When a (010)-oriented Mo2 Ta1 W1 surface (space group Cmm2, #35) (4.6 Å film) is calculated with EAM (force field), the surface energy is 2.21 J/m2. Experiment gives bulk MgSiN2 (wurtzite-type superstructure, orthorhombic, Pna21) a band gap of 5.6 eV (powder, X-ray absorption and emission spectroscopy). We ran HSE06@PBE on a (110)-oriented chalcopyrite magnesium silicon nitride surface (4.9 Å film) and found that its computed band gap is 3.21 eV.